Simulation summary

crystal	space group	system	method	remark	result	lab value
La2Al2O2Se3S	Pmc21	-	TASK	-	calculated min. direct gap 2.569 eV	-
delta-TaNO	-	(001) biaxial strain, ε = -4.5%	MS0	-	calculated min. direct gap 2.473 eV	unstrained TaNO (C2/m): smallest direct gap 2.59 eV (powder, optical)
CuGa3As2Te2	P-4m2	-	GW (G0W0@r²SCAN)	-	calculated min. direct gap 0.715 eV	-
In4P3As	P3m1	-	r2SCAN	-	calculated min. direct gap 0.742 eV	-
NaAgCdSnS4	I-4	at the lattice parameters of NaAgZnSnS4	DD-r²SCANH+SOC	-	calculated min. direct gap 2.670 eV	-
magnesium zinc chloride (MgZn2Cl6)	C2/m	-	HSE06+D3(BJ)	-	calculated min. direct gap 6.087 eV; VRH shear modulus G 14.01 GPa; modulus of elasticity (Hill average) 35.89 GPa; ν_VRH 0.281	-
Li2H4O2BrI	Pmm2	+1% uniaxial strain along [001], other dimensions held	evGW@r²SCAN	-	calculated min. direct gap 7.155 eV	-
In2GaAlAs4	Pmm2	-	PBEsol+D3(BJ)	doubtful: the gap is so narrow that the bands may be crossed or inverted	calculated min. direct gap 0.142 eV	-
beryllium zinc sulfide (BeZnS2)	P-4m2	-	LDA	-	calculated min. direct gap 2.945 eV	-
copper tantalum nitride (CuTaN2)	I41/amd	-	HSE06	-	calculated min. direct gap 1.882 eV	-
zirconium platinum sulfide (Zr2PtS6)	P-3m1	under uniaxial strain of +3% in the [1-100] direction, other dimensions fixed	MN15	-	calculated min. direct gap 3.537 eV	-
sodium silver titanium sulfide (Na2Ag2TiS4)	C222	-	HSE12s+SOC	-	calculated min. direct gap 2.835 eV; direction-averaged hole mass mh (harmonic mean) 0.744 m0	-